crystal	symmetry	system	functional	remark	volume per atom [Å³/atom]	expt.
GaAlB<sub>2</sub>As<sub>4</sub>	Ima2, No. 46	-	DFT-PBEsol	-	18.1	-
Ir<sub>3</sub>Co<sub>4</sub>Rh	P4mm, No. 99	pressurized to 1.5 GPa	DFT-r2SCAN	-	12.6	-
Sn<sub>2</sub>SiSSe<sub>5</sub>	P3m1, No. 156	-	r²SCAN+rVV10	-	24.2	-
InO	P4<sub>1</sub>2<sub>1</sub>2, No. 92	-	DFT-HSE06	-	22.0	-
ScCrW<sub>4</sub>	Cm, No. 8	-	DFT-r2SCAN	-	15.8	-
TiCr<sub>2</sub>S<sub>6</sub>	C2/m, No. 12	-	r²SCAN+rVV10	-	17.8	-
S	C2/c, No. 15	pressurized to 3 GPa	HSE06+D3	-	21.6	S (C2/c) at ambient pressure: volume 25.31 Å³/atom (163 K, diffraction)
C<sub>26</sub>H<sub>12</sub>Cl<sub>4</sub>GaS<sub>14</sub>	P2<sub>1</sub>/m, No. 11	-	r²SCAN+D3(BJ)	-	15.3	volume 15.65 Å³/atom (296 K, diffraction)
Ag<sub>3</sub>AlB<sub>8</sub>	P6/mmm, No. 191	-	PET-MAD-S 1.6 (machine-learned potential)	-	10.0	-
Cs<sub>4</sub>Au<sub>2</sub>PAs	Amm2, No. 38	-	TM	-	34.0	-
TiIrSi	Pnma	-	DFT-PBEsol	-	14.3	-
Sr3RhC3P2N	Pm	-	DFT-PBEsol	-	20.4	-
CdSn3O4	I4mm	at 8 GPa	rVV10	-	15.5	-
Y<sub>6</sub>AgIn<sub>5</sub>	Cmmm, No. 65	ε_[001] = -0.8%, uniaxial	PET-MAD-S 1.6 (machine-learned potential)	-	26.1	-
VCuTe<sub>2</sub>	P2<sub>1</sub>/m, No. 11	spin-parallel state	DFT-r2SCAN	-	23.0	-
FeCo3Au3	Cm	+1.5% uniaxial strain along [100]	DFT-r2SCAN	-	14.2	-
α′-Ag<sub>3</sub>In	-	ε_[111] = +3.6%, uniaxial	DFT-PBEsol	-	18.0	unstrained Ag3In (Pm-3m): volume 17.79 Å³/atom (diffraction)
MnS2	P-3m1	+3.6% biaxial strain in the (0001) plane	DFT (LDA)	-	15.6	unstrained MnS2 (Pa-3): volume 18.76 Å³/atom (diffraction)
Ti<sub>6</sub>NiAl	Pm-3, No. 200	-1% (001) biaxial strain	r²SCAN+rVV10	-	15.4	-
Ru<sub>3</sub>NiGa<sub>4</sub>	R-3m, No. 166	-	SevenNet-l3i5 (machine-learned potential)	-	13.6	-
Nb<sub>2</sub>WMoCo<sub>8</sub>	P3m1, No. 156	-	SevenNet-l3i5 (machine-learned potential)	-	12.5	-
B7NAs6	I-4m2	-	PET-OMat-S (machine-learned potential)	-	12.7	-
Mg<sub>3</sub>Hg<sub>2</sub>Se<sub>5</sub>	I-4m2, No. 119	-0.75% (001) biaxial strain	DFT-HSE06	-	27.4	-
Ag<sub>2</sub>Zn<sub>2</sub>F<sub>7</sub>	C2/m, No. 12	-	SevenNet-l3i5 (machine-learned potential)	doubtful: it relaxed to a cell whose proportions differ from the given one's by over 8%	17.2	-
Ca<sub>2</sub>V<sub>2</sub>S<sub>3</sub>O<sub>3</sub>	Fmm2, No. 42	-	DFT-PBEsol	not the ground state	14.8	-
In5GaN5As	Cm	+2% biaxial strain in the (001) plane	DFT-PBEsol	-	16.7	-
MnAl<sub>2</sub>Si	P6<sub>3</sub>/mmc, No. 194	-	DFT-r2SCAN	-	13.6	-
orthorhombic CaZrO<sub>3</sub>	Pnma, No. 62	ε_[010] = -0.8%, uniaxial	DFT-r2SCAN	-	12.9	unstrained CaZrO3 (Pnma): volume 12.87 Å³/atom (diffraction)
Al<sub>2</sub>Ga<sub>2</sub>SnO<sub>8</sub>	C2/m, No. 12	-	DFT-PBEsol	-	11.2	-
Cr<sub>5</sub>Ru<sub>3</sub>	Cmmm, No. 65	-	MACE-MPA-0 (machine-learned potential)	-	12.8	-
CoGaO<sub>3</sub>	P6<sub>3</sub>/mmc, No. 194	-	DFT-r2SCAN	-	9.7	-
Zr<sub>4</sub>Ir<sub>4</sub>FeCoNi<sub>2</sub>Al<sub>4</sub>	I-42m, No. 121	+3% (001) biaxial strain	SevenNet-l3i5 (machine-learned potential)	-	15.4	-